DFT results

Q: What does HISS give for silver(I) phosphide (space group Pm-3m, no. 221)?
A: The calculated smallest direct gap is 2.098 eV, the hole mass (harmonic mean over directions) is 0.657 m_e, the shear modulus (Hill average) is 12.00 GPa, the Young's modulus (Hill average) is 33.13 GPa, the elastic constant C11 is 119.3 GPa and the elastic constant C12 is 9.81 GPa.

Task: estimate the HSE06 result for Zr₆FeZn₅ (space group Immm, no. 71).
Answer: density of states within about 0.4 eV of the Fermi level 0.496 states/eV per atom, spin polarisation near the Fermi level 40.22 % and largest spin moment on one atom 2.426 μB

Task: estimate the BEEF-vdW result for YTlSeTe (space group P-6m2, no. 187).
Answer: hole mass (harmonic mean over directions) 0.285 m_e, shear modulus (Hill average) 18.46 GPa, Young's modulus (Hill average) 46.53 GPa, elastic constant C11 57.48 GPa and elastic constant C12 19.61 GPa

Q: What does evGW@r²SCAN give for CdZrSi₂O₇ (space group C2, no. 5) (-1.5% strain applied along the [100] axis)?
A: The calculated band gap is 6.80 eV.

Task: estimate the HSE06 result for Hf₂TiSiO₈ (space group P2/m, no. 10).
Answer: calculated band gap 3.73 eV

Q: What does HSE06+D3 give for C10H22 (space group P-1) (at 1 GPa)?
A: The volume is 6.9 Å³/atom.
In the lab, C10H22 (P-1) at ambient pressure shows a volume of 7.93 Å³/atom (150 K, diffraction).

Task: estimate the SevenNet-l3i5 (machine-learned potential) result for PtNiSi₂ (space group Pm, no. 6) (biaxially strained by +1.6% in the (001) plane, cell otherwise fixed).
Answer: energy relative to the unstrained cell 7.576 meV/atom and mean in-plane stress, positive in tension 5.328 GPa

Task: estimate the HSE06 result for brownmillerite Sr₂Fe₂O₅ (space group Pbcm, no. 57) (uniaxial ε_[010] = +1.6%, ε⊥ = 0).
Answer: largest spin moment on one atom 4.152 μB
Experiment gives unstrained Sr2Fe2O5 (Pnma) an ordered moment of 4.5 μB (for Fe, 77 K).

Task: estimate the SevenNet-0 (machine-learned potential) result for YGaCl₆ (space group Fm-3m, no. 225).
Answer: volume 32.2 Å³/atom

Q: What does PET-OMat-S (machine-learned potential) give for MnPtCo₄ (space group Cmmm, no. 65) (remark: without LO-TO splitting)?
A: The highest zone-center phonon is 264 cm-1.

Task: estimate the rev-vdW-DF2 result for Mo3VS2Se6 (space group Pm) (+1.2% biaxial strain in the (001) plane).
Answer: density of states within about 0.4 eV of the Fermi level 0.333 states/eV per atom, energy relative to the unstrained cell 3.537 meV/atom and mean in-plane stress, positive in tension 2.409 GPa

Q: What does HSE06 give for LiZn₂AlSe₄ (space group I-4, no. 82) (in the unit cell of LiCd₂AlSe₄)?
A: The calculated smallest direct gap is 2.496 eV, the hole mass (harmonic mean over directions) is 0.505 m_e, the shear modulus (Hill average) is 22.94 GPa, the Young's modulus (Hill average) is 55.11 GPa, the elastic constant C11 is 52.53 GPa and the elastic constant C12 is 19.79 GPa.

Task: estimate the r2SCAN result for LaRu₂FeO₆ (space group R3, no. 146) (biaxially strained by +1.2% in the (0001) plane).
Answer: volume 11.7 Å³/atom

Task: estimate the SevenNet-l3i5 (machine-learned potential) result for Au₃Cu₂ (space group R-3m, no. 166) (remark: without LO-TO splitting).
Answer: highest zone-center phonon 203 cm-1

Task: estimate the MACE-MPA-0 (machine-learned potential) result for MgCdSi₂As₄ (space group I-4, no. 82).
Answer: lowest optical phonon at the zone centre (negative if imaginary) 56.28 cm⁻¹

Task: estimate the r²SCAN+rVV10 result for AlB₄N₂P₃ (space group R3m, no. 160).
Answer: formation energy -0.28 eV/atom

Task: estimate the r2SCAN result for Hf5Pd2 (space group I4/mmm).
Answer: formation energy -0.32 eV/atom

Q: What does PBEsol give for Mn4Co2GaSi (space group P-4m2) (remark: doubtful)?
A: The density is 8.228 g/cm³, the mean distance to the nearest neighbour is 2.411 Å, the lattice constant a is 3.950 Å, the lattice constant c is 5.631 Å and the mean distance from the Ga site to its 8 nearest neighbours is 2.453 Å.

Q: What does PBEsol give for CsKIn₂O₂ (space group Cm, no. 8)?
A: The volume is 25.0 Å³/atom.

Task: estimate the MS0 result for LiBSe₂ (space group I-42d, no. 122) (uniaxial ε_[001] = -1.5%, ε⊥ = 0).
Answer: electron effective mass 0.40 m_e

Q: What does LDA give for CH₃N₃O₂S (space group P-1, no. 2) (uniaxial ε_[001] = +3%, ε⊥ = 0)?
A: The calculated smallest direct gap is 4.325 eV.

Q: What does r2SCAN give for YAg₂Ga₂ (space group I4/mmm, no. 139) (in the unit cell of YAg₂Al₂)?
A: The mean distance to the nearest neighbour is 2.725 Å and the mean distance from the Ga site to its 8 nearest neighbours is 2.780 Å.

Task: estimate the r2SCAN result for InYS₂ (space group Cmme, no. 67).
Answer: density of states within about 0.4 eV of the Fermi level 0.137 states/eV per atom

Task: estimate the r2SCAN result for Rb₂KAu₃Bi₂ (space group R-3m, no. 166) (shear strain of +4.5% between the [0001] and [11-20] directions).
Answer: electron effective mass 0.32 m_e

Q: What does LDA give for Sr2Se3 (space group P-1) (remark: doubtful)?
A: The mean electronic relative permittivity is 8.337 and the long-wavelength refractive index (mean over directions) is 2.887.

Q: What does r2SCAN give for CuFeBr2I2 (space group P1) (+1% biaxial strain in the (010) plane)?
A: The magnetic moment is 0.00 μB/atom.

Q: What does MS0 give for Ti₃AlN₂ (space group P6₃/mmc, no. 194)?
A: The density of states within about 0.4 eV of the Fermi level is 0.430 states/eV per atom.

Q: What does LDA give for ZrS₂O₆ (space group P-3m1, no. 164)?
A: The formation energy is -2.20 eV/atom.

Q: What does PBEsol give for minium (trilead tetraoxide) (-1.2% strain applied along the [110] axis)?
A: The calculated smallest direct gap is 1.214 eV.

Q: What does HSE06+D3 give for Sr₂CaBr₆ (space group C2/m, no. 12) (+1.5% strain applied along the [001] axis)?
A: The longest distance from Ca to its first shell of neighbours is 2.942 Å and the mean transverse strain is -0.301 %.

Task: estimate the HSE06+D3(BJ) result for Pd₃SeS₅ (space group R3, no. 146).
Answer: calculated band gap 0.00 eV

Task: estimate the HSE12s result for Nb₈Cr (space group I4/mmm, no. 139).
Answer: calculated band gap 0.00 eV